formula  space group  case  method  remark  cell volume per atom [Å³ per atom]  observed
Bi2RuFeO6  R3  +1.2% biaxial strain in the (0001) plane  MACE-MPA-0 (machine-learned potential)  not the ground state  13.2  -
wurtzite indium monoarsenide  #186  +3% biaxial strain in the (0001) plane  GGA-PBE  -  30.7  unstrained InAs (F-43m): volume = 27.79 Å³/atom (diffraction)